First-principles data

r2SCAN meta-GGA gives a P-on-Se substitution (site 3 of 3) in CdZn2Se3 in Cc (site fraction 1/18) a ΔE_sub of 2.27 eV.

r2SCAN meta-GGA gives the ReGaSi (110) surface in P4/nmm (film 11.2 angstroms in thickness) an E_surf of 2.14 J m-2.

HSEsol predicts that the (11-20) surface of MgCdHg3S5 in R3m (6.2 Å film) has a calculated energy band gap of 2.20 eV.

HSE06 hybrid DFT gives In5N2P2Sb in I-4m2 (remark: doubtful: it includes the strain energy of another functional's geometry) a formation energy per atom of 0.09 eV/atom.

DFT (PBEsol) gives the (001) surface of VCr2 in I4/mmm (17.2 Å film) an average nearest-neighbor distance of 2.450 Å, a film thickness (nucleus to nucleus) of 15.69 Å and a minimum interatomic distance of 2.440 Å.

r2SCAN+SOC gives an Al-on-Pb substitution in La2Pd2Pb in P4/mbm (site fraction 1/6) (remark: doubtful: it includes the strain energy of another functional's geometry) a ΔE_sub of 0.53 eV.

DFT (PBEsol) predicts that a neutral O monovacancy (4-fold site) in RbAmCO5 in P6_3/mmc (cell size N_atoms = 48) has a net μ_spin per cell of 26 μB.

HSE06 hybrid DFT gives the Hf5MoFe4 (110) surface in P4/mmm (film 4.4 angstroms in thickness) a D(E) averaged from about 0.2 eV below to about 0.2 eV above EF of 0.696 states/eV per atom.

SevenNet-l3i5 (machine-learned potential) gives InBiS2 in C2/m a formation energy per atom of -0.43 eV/atom.

HSE06 hybrid DFT gives the (100) surface of Zr6PtPd in I4/mmm (7.0 Å film) a vacuum work function of 3.77 eV.

HSE12s predicts that a Pb-on-Ge substitution (next to 1 Ge and 4 Rh) in Y2IrRh3Ge4 in C222 (site fraction 1/12) has a D(E) averaged from about 0.4 eV below to about 0.4 eV above EF of 0.306 states/eV per atom.

DFT (PBEsol) predicts that a Fe-on-Pt substitution (site 1 of 3) in Co4Pt5Zn in P4/mmm (5% Fe doping) has a D(E) averaged from about 0.4 eV below to about 0.4 eV above EF of 1.004 states/eV per atom, a spin polarisation near the Fermi level of -54.21 % and a maximum spin magnetic moment on a single atom of 2.811 μB.

r2SCAN meta-GGA gives a Pt-on-Ni substitution (next to 6 Au and 6 Ni) in Ni7Au2 in P-31m (site fraction 1/21) a D(E) averaged from about 0.4 eV below to about 0.4 eV above EF of 1.099 states/eV per atom, a spin polarisation near the Fermi level of -69.87 % and a maximum spin magnetic moment on a single atom of 0.831 μB.

rev-vdW-DF2 gives the (110) surface of YZn2Ge2 in Cmcm (7.8 Å film) a D(E) averaged from about 0.2 eV below to about 0.2 eV above EF of 0.448 states/eV per atom.

As measured, MnB4 (monoclinic, Peierls-distorted, P21/c) has a bulk modulus of 254 GPa (synchrotron powder X-ray diffraction in diamond anvil cell). r2SCAN meta-GGA gives MnB4 in Pnnm a bulk elastic modulus of 282 GPa.

HISS predicts that a Cr-on-vanadium substitution in CaV2O6 in C2/m (25% Cr doping) has a calculated energy gap between occupied and unoccupied states of 4.160 eV, a net μ_spin per cell of 1 μB and a maximum spin magnetic moment on a single atom of 0.921 μB.